First-principles data

Crystal, Space group, System, Method, Remark, Result, measured
ReMoTiS6, #156, at 4 GPa, r²SCAN+rVV10, -, lattice parameter along the a axis 3.212 Å; c lattice constant 17.08 Å; mass per unit volume 5.683 g/cc; mean nearest-neighbor separation 2.389 Å; shortest bond length from Ti to its first coordination sphere 2.382 Å; d_max from Ti to its first coordination shell 2.403 Å, -
TiNiSi-type PtTiGe, -, -, r²SCAN, -, lattice parameter along the a axis 6.405 Å; unit cell dimension b 3.880 Å; c lattice constant 7.515 Å; mass per unit volume 11.22 g/cc; mean nearest-neighbor separation 2.516 Å, "a = 6.381, b = 3.891, c = 7.503 Å (on the paper's own axes)"
CuRu4Ta3, #47, under uniaxial strain of -1% in the [001] direction, r²SCAN, -, lattice parameter along the a axis 3.250 Å; unit cell dimension b 4.320 Å; c lattice constant 8.560 Å; mass per unit volume 13.96 g/cc; mean nearest-neighbor separation 2.625 Å; shortest bond length from Ta to its first coordination sphere 2.547 Å, -
Zn2Rh3Ba, #191, -1.2% equibiaxial strain in (0001), r²SCAN, -, lattice parameter along the a axis 5.556 Å; c lattice constant 3.993 Å; mass per unit volume 8.970 g/cc; mean nearest-neighbor separation 2.669 Å; shortest bond length from Ba to its first coordination sphere 3.208 Å; d_max from Ba to its first coordination shell 3.421 Å, -
Cu4AgRu2, #160, +2.25% equibiaxial strain in (0001), r²SCAN, -, lattice parameter along the a axis 2.702 Å; c lattice constant 44.67 Å; mass per unit volume 9.954 g/cc; mean nearest-neighbor separation 2.569 Å; shortest bond length from Ru to its first coordination sphere 2.603 Å; d_max from Ru to its first coordination shell 2.880 Å, -
Sc4Pd5In, P4/mmm, -, r²SCAN, -, lattice parameter along the a axis 3.282 Å; c lattice constant 16.53 Å; mass per unit volume 7.711 g/cc; mean nearest-neighbor separation 2.836 Å, -
AlZnCo2Rh2Ti2, #115, -, r²SCAN, -, lattice parameter along the a axis 4.188 Å; c lattice constant 5.924 Å; mass per unit volume 8.178 g/cc; mean nearest-neighbor separation 2.558 Å, -
InHf2N, #160, -, r²SCAN, -, lattice parameter along the a axis 3.222 Å; c lattice constant 22.26 Å; mass per unit volume 12.09 g/cc; mean nearest-neighbor separation 2.447 Å, -
ordered HgSe0.125Te0.875, #25, -1.2% equibiaxial strain in (001), r²SCAN, -, lattice parameter along the a axis 4.568 Å; unit cell dimension b 9.142 Å; c lattice constant 13.24 Å; mass per unit volume 7.737 g/cc; mean nearest-neighbor separation 2.800 Å; shortest bond length from Te to its first coordination sphere 2.817 Å, -
InMg2SrGe, #107, at 4.5 GPa, r²SCAN, -, lattice parameter along the a axis 4.440 Å; c lattice constant 11.86 Å; mass per unit volume 4.595 g/cc; mean nearest-neighbor separation 2.810 Å; shortest bond length from Mg to its first coordination sphere 2.702 Å; d_max from Mg to its first coordination shell 3.140 Å, -
Mg2As2O7, P-1, -, r²SCAN, -, lattice parameter along the a axis 4.806 Å; unit cell dimension b 5.408 Å; c lattice constant 10.68 Å; mass per unit volume 3.952 g/cc; mean nearest-neighbor separation 1.741 Å, "Mg2As2O7 (thortveitite type, C2/m): density = 4.004 g/cm³ (X-ray density)"
CoIrRu4, #156, under uniaxial strain of -2.4% in the [11-20] direction, GGA-PBEsol, -, lattice parameter along the a axis 2.677 Å; c lattice constant 12.62 Å; mass per unit volume 14.12 g/cc; mean nearest-neighbor separation 2.574 Å; shortest bond length from Co to its first coordination sphere 2.520 Å; d_max from Co to its first coordination shell 2.677 Å, -
Cd2SnPb3Te6, #164, -, r²SCAN, -, lattice parameter along the a axis 4.503 Å; c lattice constant 43.90 Å; mass per unit volume 7.457 g/cc; mean nearest-neighbor separation 3.149 Å, -
Pb3O4 (trilead tetraoxide), #55, at 9 GPa, HSE, -, lattice parameter along the a axis 6.545 Å; unit cell dimension b 9.557 Å; c lattice constant 3.350 Å; mass per unit volume 10.87 g/cc; mean nearest-neighbor separation 2.196 Å; shortest bond length from Pb to its first coordination sphere 2.116 Å, Pb3O4 (P42/mbc) at ambient pressure: density = 8.925 g/cm³
Mn2GeSe4, I-42m, -0.8% uniaxial strain along [001], GGA-PBEsol, -, lattice parameter along the a axis 5.546 Å; c lattice constant 10.90 Å; mass per unit volume 4.935 g/cc; mean nearest-neighbor separation 2.410 Å; shortest bond length from Ge to its first coordination sphere 2.395 Å; d_max from Ge to its first coordination shell 2.395 Å, unstrained Mn2GeSe4 (orthorhombic): density = 5.062 g/cm³ (X-ray density from lattice parameters)
Mn2PdAl3, P4/mmm, no spin, GGA-PBEsol, -, lattice parameter along the a axis 2.960 Å; c lattice constant 8.649 Å; mass per unit volume 6.514 g/cc; mean nearest-neighbor separation 2.516 Å, -
BaSr3Au4Sn4, C2/m, -, r²SCAN, -, lattice parameter along the a axis 19.20 Å; unit cell dimension b 4.793 Å; c lattice constant 8.256 Å; mass per unit volume 8.024 g/cc; mean nearest-neighbor separation 2.968 Å; angle β between the conventional lattice vectors a and c 115.1 degrees, -
hcp Ru, P63/mmc, -, r²SCAN, -, lattice parameter along the a axis 2.707 Å; c lattice constant 4.270 Å; mass per unit volume 12.39 g/cc; mean nearest-neighbor separation 2.646 Å; shortest bond length from Ru to its first coordination sphere 2.646 Å; d_max from Ru to its first coordination shell 2.707 Å, "a = 2.7, c = 4.27 Å (hcp, 298 K), density = 12.45 g/cm³ (cph, 293 K)"
AuAg4, I4/m, -, r²SCAN, -, lattice parameter along the a axis 6.478 Å; c lattice constant 4.129 Å; mass per unit volume 12.04 g/cc; mean nearest-neighbor separation 2.893 Å, -
V2Ti2C3N, #166, -, r²SCAN, -, lattice parameter along the a axis 2.980 Å; c lattice constant 29.12 Å; mass per unit volume 5.509 g/cc; mean nearest-neighbor separation 2.099 Å, -
SrPdCl6, R-3m, -, r²SCAN+D3(BJ), doubtful, lattice parameter along the a axis 9.519 Å, -
ZnLiRbS2, #119, -, GGA-PBEsol, -, lattice parameter along the a axis 3.951 Å; c lattice constant 13.42 Å; mass per unit volume 3.518 g/cc; mean nearest-neighbor separation 2.595 Å, -
GaMn4C2As, #187, -, r²SCAN, -, lattice parameter along the a axis 2.985 Å; c lattice constant 11.87 Å; mass per unit volume 7.041 g/cc; mean nearest-neighbor separation 2.151 Å; shortest bond length from C to its first coordination sphere 1.995 Å; d_max from C to its first coordination shell 2.023 Å, -
tarbuttite (HZn2PO5), -, -, r²SCAN, -, lattice parameter along the a axis 5.535 Å; unit cell dimension b 5.687 Å; c lattice constant 6.480 Å; mass per unit volume 4.152 g/cc; mean nearest-neighbor separation 1.510 Å, "a = 5.554, b = 5.699, c = 6.473 Å (powder X-ray diffraction, on the paper's own axes), density = 4.14 g/cm³ (tarbuttite)"